When Cl replacing S (next to 1 Ag, 2 Sc and 1 Zr) in ScAgZrS₄ (space group Imma) (1-in-16 replacement) is calculated with DFT-HSE06, the theoretical max. energy gap near EF is 1.441 eV and the theoretical occupied-unoccupied gap is 0.000 eV.

We ran DFT-HSE06 on a film, in (110) orientation, of RaTe (radium telluride) (~13 Å thick, outermost Ra replaced by Ba) and found that its ionization potential (IP) is 4.34 eV.

We ran DFT-r2SCAN on Mg4Te3S (space group Amm2) (remark: doubtful: the cell and its end members may not have kept one structure) and found that its formation energy referenced to the P42/mnm phases of MgTe and MgS is 37.04 meV atom⁻¹.

We ran DFT-r2SCAN on the (100) surface of Sr2HfSnO6 (space group I4/m) (5.7 Å film) and found that its CBM depth below vacuum is 2.09 eV.

When ordered Cd₀.₂₅Hg₀.₇₅S₀.₅Te₀.₅(112̄0) surface (space group R3m) (6.6 Å slab) is calculated with DFT (LDA) (remark: doubtful: it includes the strain energy of another functional's geometry), the specific surface energy is 0.28 J/m^2.

We ran DFT-PBEsol on ScZrTaO₆(100) surface (space group P4₂nm) (9.6 Å slab) and found that its specific surface energy is 1.17 J/m^2.

When Fe replacing Al in α-alumina (space group R3̄c) (1-in-16 replacement) is calculated with DFT-HSE06, the a is 4.775 Å, the c is 13.03 Å, the ⟨d⟩ from the doped site to its 6 NNs is 1.998 Å and the ΔV_atom/V_atom is 1.255 %.

When Cd replacing Mn (next to 4 Nb and 4 Ti) in Ti₃NbMn₄ (space group Pmmm) (25% Cd doping) is calculated with DFT-PBEsol, the a is 3.061 Å, the b-axis length is 4.520 Å, the c is 8.254 Å, the ⟨d⟩ from the doped site to its 8 NNs is 2.745 Å and the ΔV_atom/V_atom is 9.848 %.

When the (11-20) surface of NiPtO3 (space group R-3) (10.3 Å film) is calculated with AM05 (remark: not the ground state; doubtful: it includes the strain energy of another functional's geometry), the specific surface energy is 1.51 J/m^2.

When L12 Fe₃Ga (space group Pm3̄m) is calculated with r2SCAN+rVV10, the net magnetic moment μ is 1.81 μ_B/atom.

When the (010) surface of InGa4As5 (space group Cm) (4.1 Å film) is calculated with DFT-HSE06, the theoretical minimum vertical band gap is 2.391 eV. Experimentally, Ga0.8In0.2As (alloy, F-43m) has a band gap of 1.13 eV (film, 300 K, direct; epitaxial single crystal on (100) GaAs, n = 1e17-1e18 cm-3, electroreflectance).

We ran DFT-r2SCAN on Ag replacing Pd in MgPt₅Pd₂ (space group C2/m) (1-in-8 replacement) and found that its mean density of states in a window of roughly ±0.4 eV centred on EF is 0.867 states/eV per atom.

When Ag2In2GeO6 (space group C2/m) is calculated with DFT-r2SCAN, the mean atomic volume is 14.6 Å³ per atom.

When a 2D form of HfTaNb₂S₈ (space group C2/m) (1 ML) is calculated with r2SCAN+D3(BJ), the ΔEf is -1.31 eV/atom.

When a neutral Mo-site vacancy in MgMoO₄ (magnesium molybdate) (space group Cmcm) (periodic cell with 36 atoms) is calculated with DFT-HSE06, the theoretical max. energy gap near EF is 3.546 eV, the theoretical occupied-unoccupied gap is 3.546 eV, the net magnetic moment of the simulation cell (spin only) is 2 μB and the largest on-site spin moment is 0.852 μB. When MgMoO4 (C2/m) is measured, the optical gap is 4.97 eV (the energy at which the edge's Urbach tails converge, from 100 to 500 K, by optical absorption, on a single crystal).

When Cu replacing Pt (site 2 of 2) in orthorhombic Pt₃Si (1-in-24 replacement) is calculated with DFT-r2SCAN, the a is 5.652 Å, the b-axis length is 7.561 Å, the c is 5.533 Å, the ⟨d⟩ from the doped site to its 2 NNs is 2.570 Å and the ΔV_atom/V_atom is -0.397 %.

When CuGa₂AsSe₂(010) surface (space group Cmc2₁) (3.4 Å slab) is calculated with PBEsol+D3, the ionization potential (IP) is 5.18 eV.

When Mn2FeNi (space group I-4m2) is calculated with MEAM (force field), the elastic constant C44 is 67.14 GPa, the Poisson's ratio (Voigt–Reuss–Hill average) is 0.353, the longitudinal acoustic velocity (polycrystalline average) is 5.303 km/s, the polycrystalline transverse sound velocity is 2.529 km/s and the elastic Debye temperature θD is 370.5 K.

When Ta₃Mo(100) surface (space group C2/m) (13.8 Å slab) is calculated with DFT-r2SCAN, the work function φ is 4.77 eV.

We ran r2SCAN+D3(BJ)-ATM on Y₂Mg₃SiGe (space group P1̄) (remark: doubtful: it includes the strain energy of another functional's geometry) and found that its ΔEf is -0.53 eV/atom.

When a 2D form of USeO₅ (space group P2₁/m) (1 ML) is calculated with HISS, the CBM depth below vacuum is 3.48 eV.

When Cu3AsSe4 (space group P-43m) is calculated with DFT-PBEsol, the mean density of states in a window of roughly ±0.4 eV centred on EF is 0.463 states/eV per atom, the VRH shear modulus G is 20.78 GPa, the polycrystalline Young's modulus (Hill) is 56.96 GPa, the elastic constant C11 is 92.07 GPa, the elastic constant C12 is 63.66 GPa and the elastic constant C44 is 26.83 GPa. Experiment gives Cu3AsSe4 (I-42m) a shear modulus of 25.2 GPa (298 K, ultrasound) and a Young's modulus of 70 GPa (298 K).

We ran DFT-HSE06 on Mo3PtSeS3Te4 (space group R3m) and found that its mean density of states in a window of roughly ±0.4 eV centred on EF is 0.197 states/eV per atom.

When Sc₄Hf₄CoIr₃Cu₄ (space group P4̄3m) is calculated with DFT-r2SCAN (remark: doubtful: it includes the strain energy of another functional's geometry), the ΔEf is -0.59 eV/atom.

We ran DFT-HSE06 on Au₂Cu₃Al₂(001) surface (space group C2/m) (18.9 Å slab) (remark: doubtful: it includes the strain energy of another functional's geometry) and found that its specific surface energy is 1.29 J/m^2.

When Zr₂NbRh (space group P4/mmm) is calculated with PET-OMAD-S (machine-learned potential) (remark: doubtful: the cell is unstable against strain in DFT), the VRH shear modulus G is 38.79 GPa, the polycrystalline Young's modulus (Hill) is 106.3 GPa, the elastic constant C11 is 180.1 GPa, the elastic constant C12 is 141.7 GPa, the elastic constant C13 is 96.14 GPa and the elastic constant C33 is 200.5 GPa.

When Cd replacing Ga (site 1 of 4) in InGa₄NAs₄ (space group R3m) (1-in-16 replacement) is calculated with DFT-PBEsol, the theoretical occupied-unoccupied gap is 0.000 eV.

We ran DFT-PBEsol on a sheet of Bi2Sb2S3Te3 and found that its ionization potential (IP) is 5.08 eV.

We ran DFT-PBEsol on a neutral Y-site vacancy in YTaAl (space group P4/nmm) (pure-element reservoirs, 24-atom supercell) and found that its defect formation energy is 3.43 eV.

We ran HSE06@PBE on the (100) surface of TeSe5 (space group C2) (10.5 Å film) and found that its ionization potential (IP) is 6.07 eV.

When Ni substituting for Al in Y3ZnAl2 (space group P4/mmm) (1 in 8) is calculated with WC (remark: doubtful: it includes the strain energy of another functional's geometry), the energy of substitution is 0.68 eV.

We ran DFT-r2SCAN on Pb substituting for Ag (site 1 of 2) in Ag2InAlTe4 (space group I-4) (1 in 10) and found that its a is 6.507 Å, its c is 12.59 Å, its ⟨d⟩ from the doped site to its 4 NNs is 3.112 Å and its ΔV_atom/V_atom is 2.941 %.